{"formula": "SnP2S6", "sg": "No. 146", "xc": "HSE06", "computed energy gap [eV]": 2.27, "experimental value": "band gap = 2.3 eV (layered rhombohedral R3, single crystal, UV-Vis-NIR transmission)"}
{"formula": "MnP-type NiSi", "sg": "Pnma", "xc": "HSE06+D3", "single-crystal elastic constant C33 [GPa]": 270, "single-crystal elastic constant C44 [GPa]": 145, "single-crystal elastic constant C66 [GPa]": 163}
{"formula": "cubic rubidium manganese fluoride", "xc": "RPBE", "enthalpy of formation [eV/atom]": -2.52}
{"formula": "TlCl", "sg": "Pm-3m", "xc": "r2SCAN-L", "enthalpy of formation [eV/atom]": -1.19, "experimental value": "formation enthalpy = -204 kJ/mol, or -1.06 eV/atom (CsCl type)"}
{"formula": "Cd4As2I3", "sg": "No. 205", "case": "lattice parameters and atomic positions from r2SCAN+rVV10", "xc": "r2SCANh", "computed energy gap [eV]": 2.35}
{"formula": "cubic GaV4S8", "xc": "revPBE+D3", "enthalpy of formation [eV/atom]": -0.99}
{"formula": "Cs2Hg6S7", "sg": "P42nm", "xc": "HSE06", "atomic volume [A^3/atom]": 28.3, "experimental value": "volume = 27.62 Å³/atom (215 K, diffraction)"}
{"formula": "UO2", "sg": "Fm-3m", "xc": "LDA", "single-crystal elastic constant C33 [GPa]": 418, "single-crystal elastic constant C44 [GPa]": 87.3, "single-crystal elastic constant C66 [GPa]": 87.3, "experimental value": "C44 = 62 GPa (fluorite, single crystal, 298 K)"}